Simulation summary

crystal  symmetry  case  theory  remark  ε$_{s}$  measured
Na$_{3}$VO$_{4}$  I$\bar{4}$2m, tetragonal  -  DFT (PBEsol)  -  5  -
NaLiTa$_{2}$S$_{6}$  R3, rhombohedral  -  DFT (PBE)  doubtful  64  -
rutile TiO2  P42/mnm  -  DFT (PBEsol)  doubtful  450  static permittivity = 100 (rutile, 298 K)
LaAuO$_{2}$  R$\bar{3}$m, rhombohedral  at 10 gigapascals  DFT (PBEsol)  -  12  -
HgZn$_{3}$S$_{3}$Se  P3m1, trigonal  -  DFT (PBEsol)  doubtful  12  -
CdZnTe2  P-4m2  -  DFT (PBE)  doubtful  13  -
Sr2MgWO6  I4/m  -1.2% biaxial strain in the (001) plane  DFT (PBE)  -  21  -
ZrCoP  F$\bar{4}$3m, cubic  -  DFT (PBE)  -  27  -
Mg$_{2}$Zn$_{2}$S$_{3}$Se  P3m1, trigonal  +1.6% biaxial strain in (0001), no Poisson relaxation  DFT (PBEsol)  -  9  -
Sc$_{2}$GaN$_{3}$  Immm, orthorhombic  at 5 gigapascals  DFT (PBE)  -  68  -
ZrCoBi  F-43m  -0.5% uniaxial strain along [001]  DFT (PBEsol)  -  29  -
B3 BeS  -  -  DFT (PBE)  -  7  -
ordered AlP$_{0.5}$As$_{0.5}$  P3m1, trigonal  under biaxial strain of -0.75% in the (0001) plane  r2SCAN meta-GGA  -  10  -
RbBiF$_{6}$  R$\bar{3}$, rhombohedral  -  r2SCAN meta-GGA  -  5  -
InScO$_{3}$  P6$_{3}$/mmc, hexagonal  at the lattice parameters of InGaO$_{3}$  DFT (PBEsol)  -  15  -
Sc$_{2}$InAl$_{2}$N$_{5}$  R$\bar{3}$m, rhombohedral  -  DFT (PBEsol)  -  33  -
chalcopyrite MgSiN$_{2}$  -  -  DFT (PBEsol)  -  9  MgSiN2 (Pna21): static permittivity = 9.5 (powder)
InSbSTe2  R3m  -  PBE+D3(BJ)  doubtful  107  -
YGaAl$_{2}$N$_{4}$  P3m1, trigonal  -1% axial strain in the [0001] direction  DFT (PBE)  -  11  -
beta-Si$_{3}$N$_{4}$  P6$_{3}$/m, hexagonal  under biaxial strain of -0.75% in the (0001) plane  DFT (PBE)  -  8  unstrained Si3N4 (β, P63/m): static permittivity = 9.12 (at 10 GHz)
rock-salt LiCl  Fm$\bar{3}$m, cubic  under biaxial strain of +3% in the (111) plane  DFT (PBEsol)  -  14  unstrained LiCl (Fm-3m): static permittivity = 11.95
Rb2PdF6  Fm-3m  -2% biaxial strain in the (001) plane  DFT (PBEsol)  -  5  -
C$_{3}$Si  P$\bar{4}$m2, tetragonal  under biaxial strain of +2% in the (001) plane  RPBE  -  9  -
rock-salt CsBr  Fm$\bar{3}$m, cubic  at 1 gigapascals  DFT (PBEsol)  -  5  CsBr (Pm-3m) at ambient pressure: static permittivity = 6.67
Al3PAs2  P3m1  at 2 GPa  DFT (PBEsol)  -  11  -
alpha-Li$_{2}$O  -  +3.6% biaxial strain in (001), no Poisson relaxation  DFT (PBEsol)  -  9  unstrained Li2O (Fm-3m): static permittivity = 6 (at 7-15 GHz, before irradiation, microwave cavity perturbation)
Ga$_{2}$AlAs$_{3}$  Imm2, orthorhombic  -  DFT (PBEsol)  doubtful  15  -
defect chalcopyrite CdGa$_{2}$Se$_{4}$  -  -  DFT (PBE)  -  11  static permittivity = 8.2 (along c)
WN2  Fd-3m  -  DFT (PBE)  doubtful  31  -
ZrGeO$_{4}$  Cmmm, orthorhombic  -  DFT (PBE)  -  27  -
KTaO3  Pm-3m  -4.5% uniaxial strain along [111], other dimensions held  DFT (PBE)  doubtful  132  unstrained KTaO3 (cubic perovskite, Pm-3m): static permittivity = 242
CaSO4  F-43m  +2% uniaxial strain along [111], other dimensions held  RPBE  -  4  unstrained CaSO4 (anhydrite, Cmcm): static permittivity = 6.3 (logging-tool table value, heading misprinted as farads/m)